{"formula": "InGaO3", "sg": "R32", "xc": "PBE", "average volume per atom [Å³/atom]": 11.6, "measured": "InGaO3 (P63/mmc): volume 11.42 Å³/atom (diffraction)"}
{"formula": "Sr3Ti2SnO9", "sg": "P4/mmm", "case": "+1.5% biaxial strain in the (001) plane", "xc": "PBE", "average volume per atom [Å³/atom]": 13.1}
{"formula": "Cd3Pr", "sg": "R-3m", "case": "+2% biaxial strain parallel to (0001)", "xc": "PET-OMat-S (machine-learned potential)", "average volume per atom [Å³/atom]": 25.5}
{"formula": "ferrite (iron)", "xc": "WC", "average volume per atom [Å³/atom]": 10.9, "measured": "volume 11.76 Å³/atom (298 K, diffraction)"}
{"formula": "AuZn3", "sg": "Pm-3m", "xc": "PBE", "average volume per atom [Å³/atom]": 15.5, "measured": "AuZn3 (Pm-3n): volume 15.43 Å³/atom (diffraction)"}
{"formula": "ordered In0.5Ga0.5Se0.5Te0.5", "sg": "Fmmm", "case": "+3.6% uniaxial strain parallel to [100]", "xc": "PBE", "average volume per atom [Å³/atom]": 29.8}
{"formula": "Ge3SSeTe", "sg": "Cm", "case": "+0.8% uniaxial strain along [001]", "xc": "PBE", "average volume per atom [Å³/atom]": 25.1}
{"formula": "ScCuTe2", "sg": "P3m1", "xc": "PBE+U", "average volume per atom [Å³/atom]": 27.1}
{"formula": "Na2LiSbO4", "sg": "P-6m2", "case": "-0.5% biaxial strain in the (0001) plane", "xc": "PBE", "average volume per atom [Å³/atom]": 13.5}
{"formula": "Pb2MgS2Se", "sg": "P-3m1", "case": "+2% biaxial strain in the (0001) plane", "xc": "r²SCAN+rVV10", "average volume per atom [Å³/atom]": 24.7}
{"formula": "AlSb", "sg": "Cmcm", "case": "+3% uniaxial strain along [010]", "xc": "PET-OMat-S (machine-learned potential)", "average volume per atom [Å³/atom]": 25.4, "measured": "unstrained AlSb (F-43m): volume 28.86 Å³/atom (diffraction)"}
{"formula": "AgZn2InSe4", "sg": "Pm", "case": "-3.6% biaxial strain parallel to (001)", "xc": "LDA", "average volume per atom [Å³/atom]": 23.3}